DFT results

Q: What does PBEsol give for Li2NiS4Ti (space group P2/m) (+1% [001] uniaxial strain)?
A: The magnetic moment is 0.04 μB per atom.

Q: What does PBEsol give for CoNi2Si6 (space group I4/mmm) (P = 3 GPa)?
A: The density of states within about 0.2 eV of the Fermi level is 0.143 states/eV per atom.

Task: estimate the RPBE result for a sheet of GeSe (on the lattice of SnSe).
Answer: electron affinity 3.69 eV

Experimentally, Ag3SI (R3) has a = 6.883, c = 8.43 Å (diffraction). Experimentally, Ag3SI (β, Pm-3m) has a density of 6.86 g/cm³ (single crystal, measured density).
Task: estimate the PBE result for γ-silver sulfide iodide.
Answer: density 6.662 g/cm³, mean distance to the nearest neighbour 2.657 Å, lattice constant a 6.966 Å, lattice constant c 8.586 Å and shortest distance from Ag to another atom 2.568 Å

Q: What does SevenNet-0 (machine-learned potential) give for C2HfSi (space group P63mc)?
A: The elastic constant C44 is 45.28 GPa, the Poisson's ratio (Hill average) is 0.341, the longitudinal speed of sound in a polycrystal is 6.181 km/s, the transverse speed of sound in a polycrystal is 3.038 km/s and the elastic Debye temperature is 431.8 K.

Q: What does PBE+D3(BJ) give for CdCsF2I (space group Pmmm) (+1% equibiaxial strain in (001))?
A: The computed smallest direct gap is 2.333 eV.

Measurements on Sc2Si2O7 (C2/m) at ambient pressure find a volume of 11.47 Å³/atom (diffraction).
Q: What does PBEsol give for pyrochlore Sc2Si2O7 (space group Fd-3m) (at 6 GPa)?
A: The volume is 8.9 Å³ per atom.

Q: What does mBJ give for Cd2MgSe3 (space group P21) (+0.5% [010] uniaxial strain)?
A: The computed band gap is 2.49 eV.

Task: estimate the RPBE result for C5Ti8 (space group R-3m) (+1.5% [0001] uniaxial strain).
Answer: computed band gap 0.00 eV

As measured, GaN (wurtzite, P63mc) at ambient pressure has a band gap of 3.4 eV (optical).
Q: What does r²SCAN+SOC give for gallium(III) nitride (space group Fmm2) (P = 1.5 GPa)?
A: The computed smallest direct gap is 1.960 eV.

Task: estimate the MACE-MPA-0 (machine-learned potential) result for CoNi (space group P63/mmc).
Answer: formation energy 0.01 eV per atom

Q: What does r2SCAN give for AuBi8Pd (space group C222) (-2% equibiaxial strain in (100))?
A: The density of states within about 0.2 eV of the Fermi level is 0.565 states/eV per atom, the energy relative to the unstrained cell is 6.487 meV/atom and the mean in-plane stress, positive in tension is -1.690 GPa.